Simulation summary

When iron(II) sulphate (FeSO₄) (space group Pnma, #62) is calculated with BLYP, the theoretical direct gap Eg^dir is 0.32 eV.
When Nb (space group Im-3m) (on the r2SCAN structure) is calculated with RPA, the bulk modulus is 176 GPa. In the lab, it shows a bulk modulus of 169 GPa (298 K, isothermal, ultrasonic).
We ran PET-OMATPES (a learned potential that was trained on r2SCAN), at its own relaxed structure and not DFT's on hexagonal GaPtMn and found that its volume is 15.1 A^3/atom. In experiments on it, the volume is 15.08 Å³/atom (diffraction).
We ran vdW-DF3-opt2 on ferroelectric lithium metatantalate and found that its a-axis length is 5.144 Å and its cell parameter along the c axis is 13.831 Å. As measured, it has a = 5.154, c = 13.784 Å (298 K, melt Ta/Li ratio 1.000).
When sodium wolframate (Na₂WO₄) (space group Fd3̄m, #227) is calculated with B3LYP (remark: of the electrons alone, at long wavelengths), the refractive index n is 1.62 and the linear birefringence is 0.000. When it is measured, the refractive index is 1.679 (powder, at 589 nm, grain immersion).
When In₂BP₃O₁₂ (space group P6₃/m, #176) (r2SCAN-optimized structure) is calculated with mTASK, the theoretical direct gap Eg^dir is 6.51 eV.
When cubic scandium sesquioxide (space group Ia3̄, #206) is calculated with vdW-DF2, the a-axis length is 10.018 Å. Measurements on Sc2O3 (Ia-3) find a = 9.846 Å (cubic C-type (bixbyite)).
When rock salt lead monoselenide (space group Fm3̄m, #225) (at the r2SCAN+rVV10 geometry) is calculated with DFT (r2SCAN) (remark: of the electrons alone, at long wavelengths), the refractive index n is 4.19 and the linear birefringence is 0.000. In the lab, PbSe (Fm-3m) shows a refractive index of 4.7 (long-wavelength index).
We ran r2SCAN0 on trigonal elemental selenium (space group P3₂21, #154) (remark: of the electrons alone, at long wavelengths) and found that its refractive index n is 2.37 and its linear birefringence is 0.716. In the lab, Se (P3221) shows a refractive index of 2.79 (trigonal, single crystal, at 1060 nm, least principal value) and a size of the birefringence of 1.04 (trigonal).
We ran vdW-DF-cx on RbPSe6 (space group Pca21) and found that its enthalpy of formation is -0.33 eV per atom.
We ran DFT (r2SCAN) on rhombohedral titanous fluoride (space group R3̄c, #167) and found that its a-axis length is 5.428 Å and its cell parameter along the c axis is 13.531 Å. Experimentally, it has a = 5.434, c = 13.642 Å (diffraction).
We ran LAK on Cs₂W₃O₁₂Te (space group P6₃, #173) and found that its enthalpy of formation is -2.27 eV per atom.
When chalcopyrite copper thiogallate (space group I4̄2d, #122) is calculated with r2SCANh, the enthalpy of formation is -0.76 eV per atom.
When caesium tetrachlorocuprate (Cs₂CuCl₄) (space group Pnma, #62) is calculated with MS2, the enthalpy of formation is -1.53 eV per atom.
We ran rev-vdW-DF2 on delafossite AgInO2 (space group R-3m) and found that its enthalpy of formation is -1.14 eV per atom.
When Lu₅Ge₃ (space group P6₃/mcm, #193) is calculated with OFR2, the a-axis length is 8.192 Å and the cell parameter along the c axis is 6.142 Å. Experimentally, it has a = 8.24, c = 6.17 Å (hexagonal).
When barium manganese trioxide (BaMnO₃) (space group P6₃mc, #186) is calculated with DFT (r2SCAN) (remark: the highest polar mode's), the TO(Γ) frequency is 612 cm-1.
We ran HSE06, corrected for spin-orbit coupling on Tl4Nb2S11 (space group P-1) and found that its theoretical bandgap is 2.04 eV.
When SrCrO4 (space group P21/c) is calculated with BEEF-vdW, the volume is 15.3 A^3/atom. As measured, it has a volume of 14.26 Å³/atom (diffraction).
We ran SCAN on In₂HgTe₄ (space group I4̄2m, #121) and found that its elastic modulus C33 is 38.8 GPa, its elastic modulus C44 is 18.8 GPa and its elastic modulus C66 is 24.5 GPa. Experimentally, In2HgTe4 (I-42m) has a C33 of 44.7 GPa (defect stannite, single crystal, 77 K or room temperature, ultrasonic pulse superposition), a C44 of 21.4 GPa (defect stannite, single crystal, 77 K or room temperature, ultrasonic pulse superposition) and a C66 of 24.1 GPa (defect stannite, single crystal, 77 K or room temperature, ultrasonic pulse superposition).
When SnTl₂S₃ (space group C2/m, #12) is calculated with DFT (PBE), the volume is 29.6 A^3/atom. In experiments on SnTl2S3 (C2/m), the volume is 27.15 Å³/atom (diffraction).
We ran B3LYP on vanadium hemicarbide (V₂C) (space group Pbcn, #60) and found that its volume is 10.8 A^3/atom. As measured, V2C (Pbcn) has a volume of 10.99 Å³/atom (diffraction).
When V₂ZnBa₂O₈ (space group P2₁/c, #14) is calculated with r2SCAN+D3, the enthalpy of formation is -2.85 eV per atom.
When ottemannite ditin trisulfide is calculated with OFR2, the theoretical direct gap Eg^dir is 0.80 eV.